- Cd5ZnS5Te (space group P3m1): B3LYP calculated widest gap near the Fermi level 0.832 eV, calculated gap between filled and empty levels 0.832 eV
- C40 TaSi2 (space group P6422): HSEsol density of states within about 0.2 eV of the Fermi level 0.263 states/eV per atom
- (10-11)-oriented rhombohedral Sc4HfN4 surface (space group No. 166), 11.0 Å thick film: r²SCAN density of states within about 0.2 eV of the Fermi level 0.445 states/eV per atom
- trigonal Mg2Al2Se5 (space group No. 164), 2D sheet, 2 layers thick: r²SCAN ionization potential 5.15 eV
- CaO2 (space group C2/c), Y substituting for Ca, 12.5% Y: HSE06 (remark: doubtful: the k-mesh, or the interpolation on it, may be too coarse) calculated gap between filled and empty levels 0.232 eV
- TiMnO4 (space group P21/c), S substituting for O (next to 1 Mn and 2 Ti), 1 in 24: r²SCAN net spin moment of the cell 0.000 μB, largest spin moment on one atom 2.593 μB
- triclinic CuAgCdGeSe2Te2 (space group No. 1): HSE06 lattice constant a 6.082 Å, lattice constant b 6.099 Å, lattice constant c 7.325 Å, density 5.784 g/cm³, mean distance to the nearest neighbour 2.521 Å, mean distance from Ag to its 4 nearest neighbours 2.708 Å
- Au3CuSn4 (space group P-3m1), Sb substituting for Sn (site 1 of 4), 1 in 24: SG4 (remark: doubtful: it includes the strain energy of another functional's geometry) substitution energy 0.30 eV
- trigonal TaNbSi3C5 (space group No. 156): r²SCAN density of states within about 0.4 eV of the Fermi level 0.307 states/eV per atom
- HfAuIn (space group P-6m2), (11-20) surface, 7.0 Å film: PBEsol density of states within about 0.2 eV of the Fermi level 0.856 states/eV per atom
- trigonal Sr3Ti2SnO9 (space group No. 164), point defect V(Sr)^{×} (site 1 of 2), relative to the pure elements, supercell of 30 atoms: PET-OMat-S (machine-learned potential) formation energy 8.40 eV
- tetragonal RhPd2Cu5 (space group No. 139), point defect Rh(Pd)^{×}, relative to the pure elements, supercell of 32 atoms: optB88-vdW (remark: doubtful: it includes the strain energy of another functional's geometry) formation energy 0.54 eV
- famatinite-type Cu3AsSe4, point defect Cd(Cu) (site 1 of 2), with 16.7% cadmium: PBEsol+D3+SOC (remark: doubtful: the average over energy may be far from the value at the Fermi level itself, and can even change the other way) density of states within about 0.4 eV of the Fermi level 0.359 states/eV per atom
- (1 0 0)-oriented orthorhombic LaNi2GeN surface (space group No. 63), 7.3 Å thick film: SG4 work function 3.55 eV
- (0001)-oriented rhombohedral Rh2Cu2Zn3 surface (space group No. 166), 18.1 Å thick film: r²SCAN work function 4.60 eV
- (0 1 0)-oriented orthorhombic barium magnesium fluoride surface (space group No. 63), 7.2 Å thick film: r2SCAN+SOC surface energy 0.33 J/m²
- TaFeSi (space group Pnma), (100) surface, 9.2 Å film: PBEsol net magnetic moment 0.14 μB per atom
- post-perovskite MgGeO3 (space group Cmcm), Ti substituting for Mg, 1 in 6: vdW-DF-C09 (remark: doubtful: it includes the strain energy of another functional's geometry) substitution energy 1.50 eV
- Ni2SnAs (space group Pmmn), Ge substituting for Sn, 1 in 8: HSE06 density of states within about 0.4 eV of the Fermi level 0.329 states/eV per atom
- trigonal Ti3InS6 (space group No. 164), point defect V(Ti)^{×} (site 2 of 2), 30-atom supercell: HSE06 density of states within about 0.4 eV of the Fermi level 0.197 states/eV per atom
- orthorhombic CaMgS2 (space group No. 63): PBEsol (remark: without LO-TO splitting) highest zone-center phonon frequency 373 cm⁻¹
- hexagonal PtAu15 (space group No. 187), point defect Zn(Au) (site 2 of 5), with 6.67% zinc: HSE06 density of states within about 0.4 eV of the Fermi level 0.249 states/eV per atom
- BaAgInP2 (space group C2/m), (110) surface, 8.1 Å film: PBEsol calculated smallest direct gap 0.891 eV
- orthorhombic Rb2H2SeO2Cl4 (space group No. 36), point defect F(O) (3-fold site), substituted fraction x = 1/8: r²SCAN lattice constant a 10.39 Å, lattice constant b 9.911 Å, lattice constant c 9.356 Å, mean distance from the doped site to its nearest neighbour 2.318 Å, change in volume per atom 0.059 %
- tetragonal Ba4Sr2AlGaO2 (space group No. 139): r²SCAN volume 30.7 Å³ per atom
- tetragonal FeCo3Al2 (space group No. 123), point defect V(Co)^{×} (14-fold site), 24-atom supercell: rVV10 density of states within about 0.4 eV of the Fermi level 0.491 states/eV per atom, spin polarisation near the Fermi level -12.49 %, net spin moment of the cell 17.96 μB, largest spin moment on one atom 2.755 μB
- monoclinic cadmium pyrotantalate (space group No. 12): SevenNet-l3i5 (machine-learned potential) volume 16.1 Å³ per atom [measured: Cd2Ta2O7 (Fd-3m): volume = 12.71 Å³/atom (diffraction)]
- monoclinic In2AlGa5Te4S4 (space group No. 8): rVV10 volume 28.0 Å³ per atom
- trigonal ordered Sn0.25Ge0.125Si0.625 (space group No. 156), point defect Si(Ge)^{×} (site 2 of 2), 64-atom supercell: r²SCAN mean outward shift of the defect site's first shell of neighbours -0.032 Å, largest shift of a host atom 0.038 Å
- orthorhombic TlCuHfSe3 (space group No. 63), point defect Zn(Cu), substituted fraction x = 1/6: TM calculated widest gap near the Fermi level 0.751 eV, calculated gap between filled and empty levels 0.000 eV
- TiV (space group P4/nmm), Nb substituting for Ti, 1 in 16: HSE06 density of states within about 0.4 eV of the Fermi level 0.923 states/eV per atom
- cubic barium iron niobate (space group No. 225), point defect V(Fe)^{×}, 40-atom supercell: LDA (remark: not the ground state; doubtful: the moment doesn't fit the electron count, so bands are partly filled on this k-mesh) net spin moment of the cell 11.34 μB, largest spin moment on one atom 2.964 μB